NiAs-type SnCu [P63/mmc], -2.4% biaxial strain in the (10-10) plane; r2SCAN; calculated bandgap 0.00 eV
monoclinic ordered Sn$_{0.5}$Si$_{0.5}$SSe [C2]; PET-OMat-S (machine-learned potential); V/N 29.1 A^3/atom
orthorhombic LaLuCo$_{2}$Si$_{2}$ [Imma], -1.2% [100] uniaxial strain; r2SCAN (remark: without LO-TO splitting); highest optical phonon frequency at Γ 411 1/cm
tetragonal Ca$_{3}$SnSe$_{4}$ [P4/mmm], at 2 GPa; r2SCAN; V/N 25.6 A^3/atom
tetragonal Y$_{2}$AgPt$_{5}$P$_{2}$ [I4mm]; r2SCAN; E$_{f}$ -0.94 eV per atom
CsRbK2ZnP2 [R3m]; LDA; E$_{f}$ -0.40 eV per atom
Nb2PtAl3 [Cmmm]; r2SCAN; lowest zone-centre optic mode frequency (negative when imaginary) 72.98 1/cm
monoclinic GaVO$_{4}$ [P2/c]; DD-r2SCANH+SOC; calculated bandgap 3.10 eV
Cu2MgTiS2Se2 [Fmm2]; MS0 (remark: doubtful: it includes the strain energy of another functional's geometry); E$_{f}$ -0.84 eV per atom
LiZnP [F-43m], -3% biaxial strain in the (111) plane; LMBJ; calculated bandgap 1.80 eV; vs measured: unstrained LiZnP (F-43m): band gap = 2.04 eV (optical measurement at room temperature)
tetragonal ordered Hf$_{0.25}$Ti$_{0.75}$GaSb [I4mm]; PET-OMat-S (machine-learned potential); VRH shear modulus G 38.08 GPa; Young's modulus (Voigt–Reuss–Hill average) 98.74 GPa; maximum zone-centre vibrational frequency of the computational cell 241.4 1/cm; mixing enthalpy with respect to P4/nmm TiGaSb and P4/nmm HfGaSb 9.742 meV per atom; Poisson's ratio from the Hill-averaged bulk and shear moduli 0.296; speed of sound (longitudinal, polycrystalline) 4.183 km/s
cubic BaMg [Pm$\bar{3}$m]; MS-PBEl; calculated bandgap 0.00 eV
tetragonal Sr$_{2}$Zn [I4/mmm]; r2SCAN; theoretical density 3.567 g cm⁻³; mean distance to the closest neighbouring atom 3.358 Å; unit-cell edge length a 3.952 Å; lattice constant c 14.35 Å; ⟨d$_{NN}$⟩ (Zn site, 8-fold coordination) 3.358 Å
RbTaF3 [Pm-3m]; r2SCAN+SOC; average DOS within approximately ±0.2 eV of the Fermi level 1.016 states/eV per atom
Au3Sn6Bi2Sb [C2/m]; r2SCAN+SOC (remark: doubtful: it includes the strain energy of another functional's geometry); E$_{f}$ -0.01 eV per atom
triclinic CdSbP [P1]; HSEsol; calculated bandgap 0.70 eV
rhombohedral ordered Hg$_{0.25}$Cd$_{0.75}$S [R3m], in the HgZn$_{3}$S$_{4}$ lattice; r2SCAN; lowest zone-centre optic mode frequency (negative when imaginary) -38.74 1/cm
KLaHf2O6 [C2/m]; HSE06; calculated min. direct gap 5.199 eV
Hf2ZrPt3Ni3Zn3 [Imm2]; PET-OMat-S (machine-learned potential); E$_{f}$ -0.65 eV per atom
triclinic TaNbAgCl$_{12}$ [P1]; r2SCAN+D3(BJ); theoretical density 3.538 g cm⁻³; mean distance to the closest neighbouring atom 2.360 Å; unit-cell edge length a 6.231 Å; cell length b 6.551 Å; lattice constant c 10.72 Å; Ta–neighbour distance averaged over the 6 closest atoms 2.366 Å
hexagonal Mg$_{3}$Ir$_{2}$PtIn$_{3}$ [P$\bar{6}$2m]; MS-PBEl; calculated bandgap 0.00 eV
zinc-blende BP, shear strain of +1.5% between the [110] and [001] directions; HSE06; calculated bandgap 1.87 eV; vs measured: unstrained BP (F-43m): band gap = 2.0 eV (300 K)
Co2NbSi2 [I4/mmm], +0.8% biaxial strain in the (100) plane; SevenNet-l3i5 (machine-learned potential); V/N 12.7 A^3/atom
SrRuTeO6 [P312], at 10 GPa; vdW-DF2 (remark: without LO-TO splitting); highest optical phonon frequency at Γ 662 1/cm
tetragonal Sr$_{4}$Ir$_{4}$CdInSi$_{2}$ [I4mm]; HSE06; E$_{f}$ -0.56 eV per atom
A15 V$_{3}$Pt, (001) in-plane biaxial strain of +0.8%; MEAM (force field); E$_{strain}$ 1.721 meV per atom; average of the two in-plane principal stresses (tension taken as positive) 2.427 GPa
rhombohedral ordered Sr$_{0.5}$Ba$_{0.5}$F$_{2}$ [R$\bar{3}$m]; PBEsol; E$_{f}$ -3.93 eV per atom
tetragonal Ca$_{3}$PdAg$_{2}$ [P4/mmm]; r2SCAN; E$_{f}$ -0.42 eV per atom
rhombohedral Zn$_{3}$MoO$_{6}$ [R$\bar{3}$]; HSE06+BSE; lowest direct exciton binding energy 0.671 eV; refractive index at 589 nm including excitonic effects 2.628
kesterite Ag2ZnGeS4 [I-4]; PBEsol; lowest zone-centre optic mode frequency (negative when imaginary) 31.67 1/cm; directionally averaged lattice thermal conductivity κ$_{L}$ at 300 K 1.167 W m-1 K-1; κ$_{L}$ perpendicular to c at 300 K 1.210 W m-1 K-1; c-axis lattice thermal conductivity at 300 K 1.080 W m-1 K-1; direction-averaged lattice contribution to the thermal conductivity at 300 K with every element isotopically pure 1.171 W m-1 K-1
ReB2-type RuB$_{2}$, +2% [0001] uniaxial strain; PBEsol (remark: doubtful); E$_{strain}$ 8.179 meV per atom
chalcopyrite ZnSiP$_{2}$ [I$\bar{4}$2d], uniaxial [110] strain of -3%, laterally clamped; PBEsol (remark: doubtful); ε(0) 12.3; vs measured: unstrained ZnSiP2 (I-42d): static permittivity = 11.52 (average over crystal directions)